Simulation summary

| crystal | symmetry | method | volume [Å³ per atom] | observed |
|---|---|---|---|---|
| Ag2GeO3 (silver metagermanate) | No. 36 | r²SCAN | 14.3 | - |
| NdVO4 (neodymium orthovanadate) | No. 141 | r²SCAN | 14.5 | volume = 14.39 Å³/atom (diffraction) |
| SrAg2O2 | No. 141 | r²SCAN | 16.7 | - |
| Pb3O4 | Pbam | r²SCAN | 17.0 | Pb3O4 (P42/mbc): volume = 18.20 Å³/atom (293 K, diffraction) |
| MgHgTe2 | P-4m2 | r2SCAN+rVV10 | 34.0 | - |
| Lu2O2S | P-3m1 | r²SCAN | 15.4 | - |
| Tm(OH)2Cl | No. 11 | r2SCAN+rVV10 | 11.2 | volume = 11.73 Å³/atom (140 K, diffraction) |
| K3HoV2O8 | No. 164 | r²SCAN | 16.2 | volume = 16.03 Å³/atom (293 K, diffraction) |
| GaNbO4 | Pnc2 | r²SCAN | 10.6 | GaNbO4 (C2): volume = 12.59 Å³/atom (diffraction) |
| BaYAuTe2Se | Cmcm | r2SCAN+rVV10 | 29.6 | - |
| inverse weberite ZnFeF5·2H2O | - | r2SCAN+U | 10.0 | ZnFeH4O2F5 (Imm2): volume = 10.05 Å³/atom (diffraction) |
| Ho2HgO4 | C2/m | r²SCAN | 14.5 | volume = 14.80 Å³/atom (diffraction) |
| Ba3Sc2O5Se | No. 123 | r²SCAN | 18.2 | - |
| NaScCl4 | Pbcn | r2SCAN+rVV10 | 24.7 | volume = 25.52 Å³/atom (diffraction) |
| alpha-hafnium nitride bromide | - | r2SCAN+rVV10 | 21.0 | volume = 21.12 Å³/atom (diffraction) |
| RhAsP | P21/c | r²SCAN | 16.3 | - |
| CsMoO2F3 | No. 74 | r²SCAN | 18.3 | volume = 17.89 Å³/atom (diffraction) |
| VSe4 | C2/c | r2SCAN+rVV10 | 24.5 | - |
| Pr4O4(PO4)Cl | No. 31 | r²SCAN | 16.1 | volume = 15.92 Å³/atom (293 K, diffraction) |
| Ag2HgGeTe2S2 | No. 42 | r2SCAN+rVV10 | 27.1 | - |
| Li2Cu2TeO6 | C2/m | r²SCAN | 10.7 | - |
| Au7P10I | No. 162 | r²SCAN | 20.9 | volume = 20.44 Å³/atom (diffraction) |
| KTaO3 | Pm-3m | r²SCAN | 12.7 | volume = 12.69 Å³/atom (298 K, diffraction) |
| Ca3Ru2O7 | Cmc21 | r²SCAN | 12.1 | - |